First-principles data

| Compound | Symmetry | System | Functional | Remark | Mean atomic volume [A^3/atom] | observed |
|---|---|---|---|---|---|---|
| trigonal thallium platinum bismuth oxide TlPtBiO6 | P312 | - | SOGGA | - | 13.1 | - |
| VWNbS6 | Cm | - | rev-vdW-DF2 | - | 17.9 | - |
| monoclinic ZrSeTe | C2/m | - | rev-vdW-DF2 | doubtful: it relaxed to a cell whose proportions differ from the given one's by over 8% | 27.9 | - |
| trigonal magnesium lead tin sulfide MgPb3Sn2S6 | P3m1 | - | PET-OMat-S (machine-learned potential) | - | 24.8 | - |
| tetragonal iron palladium antimonide FePdSb | P4/nmm | - | PET-OMat-S (machine-learned potential) | - | 17.2 | - |
| tetragonal lanthanum palladium arsenide LaPdAs | I4_1md | - | PBEsol | - | 22.0 | - |
| hexagonal intermetallic ReIr3 | P6_3/mmc | - | HSE06 | - | 14.0 | - |
| orthorhombic Hf4O4TeS3 | Pmm2 | - | r2SCAN+D3(BJ) | - | 14.2 | - |
| Zr2Ti2CN3 | R3m | +2.4% uniaxial strain along [0001] | r2SCAN | - | 11.2 | - |
| monoclinic intermetallic Fe2Co7Ni3 | Cm | - | PBEsol | - | 10.5 | - |
| monoclinic Ba2CN2Cl2 | C2/m | - | MACE-MPA-0 (machine-learned potential) | - | 25.4 | - |
| hexagonal barium palladium oxide BaPdO3 | P6_3/mmc | - | r2SCAN | - | 14.8 | - |
| MgAl2Nb6C3 | Cm | Cm order with 67% unlike pairs | PBEsol | - | 14.7 | - |
| triclinic C14H10Ga2Cl4O4 | P-1 | - | r2SCAN+D3(BJ) | - | 13.1 | - |
| orthorhombic intermetallic TaMnNi5Rh | Pmmm | +0.8% strain applied along the [010] axis | MS1 | - | 12.0 | - |
| trigonal TiPt2S3Se3 | P3m1 | - | SCAN+rVV10 | - | 20.4 | - |
| monoclinic AsSe2 | C2 | - | rev-vdW-DF2 | doubtful: it relaxed to a cell whose proportions differ from the given one's by over 8% | 25.0 | - |
| orthorhombic barium zirconium titanium oxide Ba3ZrTi2O9 | Amm2 | - | PET-OMAD-S (machine-learned potential) | - | 13.2 | - |
| tetragonal intermetallic Mg2Ta2Sc | I4/mmm | - | r2SCAN | - | 20.1 | - |
| tetragonal bismuth titanate | - | under 5 GPa pressure | PET-MAD-S 1.6 (machine-learned potential) | - | 12.1 | Bi4Ti3O12 (Fmmm) at ambient pressure: volume = 12.97 Å³/atom (diffraction) |
| rhombohedral intermetallic Nb3Ru2Mo2 | R-3m | - | HSE06 | - | 15.7 | - |
| cubic Nb4Mn4Ni4Al3Ga | P-43m | - | HSE06 | - | 13.1 | - |
| rhombohedral silver samarium oxide AgSmO2 | R-3m | - | MACE-MPA-0 (machine-learned potential) | - | 15.5 | - |
| tetragonal CsKH2Br4 | I422 | - | HSE06 | - | 33.0 | - |
| B19 TiPt | Pmma | +3% uniaxial strain along [010] | r2SCAN | - | 15.7 | unstrained TiPt (Pm-3m): volume = 16.26 Å³/atom (diffraction) |
| cubic intermetallic MnIrCoSn | F-43m | - | SOGGA11 | - | 15.2 | - |
| L12 Ni3Sn | Pm-3m | - | optB88-vdW | - | 13.0 | volume = 13.03 Å³/atom (diffraction) |
| tetragonal intermetallic Mn3CoFe6Ni6 | I4mm | -1.5% strain applied along the [001] axis | r2SCAN | doubtful | 11.7 | - |
| orthorhombic Zn2Cd2SSe2Te | Amm2 | - | Stillinger-Weber (force field) | - | 25.8 | - |
| monoclinic sodium silver thallium sulfide Na2AgTl3S6 | C2/m | +1.5% biaxial strain parallel to (001) | PET-MAD-S 1.6 (machine-learned potential) | - | 22.1 | - |
| Sn3Ge2Si | P3m1 | +1.5% biaxial strain in the (0001) plane | MACE-MPA-0 (machine-learned potential) | - | 29.2 | - |
| AuNiSn4 | I-4m2 | - | BEEF-vdW | - | 24.0 | - |